PET-MAD-S 1.6 (machine-learned potential) gives CaBi2 [Cmcm] a cell volume per atom of 31.3 Å³ per atom. In experiments on CaBi2 (Cmcm), the volume is 30.82 Å³/atom (diffraction). LAK predicts that the (10-10) surface of wurtzite AlN [P63mc] (10.8 Å film) (remark: doubtful: it includes the strain energy of another functional's geometry) has a γ_surf of 2.32 J/m^2. r2SCAN predicts that a ReFe3(0001) slab [P63/mmc] (film thickness 6.0 Å) (remark: doubtful) has a DOS near EF (about ±0.2 eV) of 1.046 states/eV per atom. PBEsol predicts that a neutral N vacancy defect (site 2 of 2) in β-silicon nitride (cell size N_atoms = 28) (remark: doubtful) has a net spin magnetization integrated over the cell of 0.219 μ_B and a maximum local spin moment of 0.032 μ_B. PBE predicts that the (11-20) face of Nb2C (diniobium carbide) [P-3m1] (film thickness 4.7 Å) has a work function φ of 3.40 eV. PET-OMAD-S+D3(BJ) (machine-learned potential) predicts that ordered In0.5Ga0.5P0.5Sb0.25As0.25 [Cm] has a cell volume per atom of 24.6 Å³ per atom. PBE predicts that the (10-10) face of Nb2GaC (niobium gallium carbide) [P63/mmc] (film thickness 13.4 Å) has a DOS near EF (about ±0.2 eV) of 0.524 states/eV per atom. r2SCAN predicts that a HfTaB2(110) slab [P4/mmm] (film thickness 7.0 Å) has a work function φ of 5.05 eV. PET-OMat-S (machine-learned potential) gives ordered Mg0.25Cd0.5Zn0.25S [I-4] a cell volume per atom of 23.8 Å³ per atom. PBE predicts that PdCo3Ni3AgIn4 [Pm] has a ΔEf of 0.11 eV per atom. PBE gives a neutral Si vacancy (site 1 of 3) in GeSi5 [I-4m2] (30-atom cell) a mean radial shift ⟨Δr⟩ of the defect's first neighbours (negative if inward) of -0.220 Å and a max. displacement of host atoms of 0.358 Å. WC predicts that a hcp iridium(10-10) slab (film thickness 9.5 Å) (remark: doubtful: it includes the strain energy of another functional's geometry) has a γ_surf of 2.57 J/m^2. EAM (force field) gives the (110) surface of B2 NiAl [Pm-3m] (12.2 Å film) a γ_surf of 1.89 J/m^2. PBEsol gives a substitutional Ga impurity at the Li site in LiSb [P4/mmm] (1 out of 16) (remark: doubtful) a DOS near EF (about ±0.4 eV) of 0.357 states/eV per atom. PBEsol gives ordered Sn0.25Ge0.75Te [Cm] a harmonic average of the effective mass of holes over crystal directions of 0.084 m_e. MACE-MPA-0 (machine-learned potential) gives a 2D sheet of HfSn3S6Se2 a ΔEf of -0.63 eV per atom. PBE gives a Ti2NiSn(100) slab [Ama2] (film thickness 9.1 Å) an avg. NN distance rNN of 2.562 Å, a height difference between the highest and lowest nuclei in the film of 7.679 Å and a minimum distance between any two atoms of 2.446 Å. rev-vdW-DF2 predicts that a neutral Sb vacancy defect (site 2 of 3) in GeBiSb3Te7 [P3m1] (supercell size: 36 atoms, reference: pure elements) (remark: doubtful) has an energy of formation of 1.76 eV. PBE gives Hf2Ge [I4/mcm] a DOS near EF (about ±0.4 eV) of 0.398 states/eV per atom. LDA predicts that the (010) surface of Nb2AsP [Imm2] (6.9 Å film) has a DOS near EF (about ±0.2 eV) of 0.614 states/eV per atom. PBEsol gives a neutral Se vacancy defect (site 2 of 3) in Mg2Zn4Se3Te3 [P3m1] (supercell size: 36 atoms, reference: pure elements) an energy of formation of 3.11 eV. PBE predicts that a KMnS2(001) slab [C2/c] (film thickness 12.2 Å) has a work function φ of 4.56 eV. PBEsol gives Ti2ZrNbSi8 [Cm] an a-axis lattice constant of 7.114 Å, a length of lattice vector b of 7.193 Å and a cell parameter along the c axis of 7.105 Å. vdW-DF-cx gives the (001) face of low cristobalite (silica) (film thickness 7.1 Å) a valence band maximum below the vacuum level of 8.20 eV. When SiO2 (amorphous) is measured, the ionisation energy is 9.4 eV.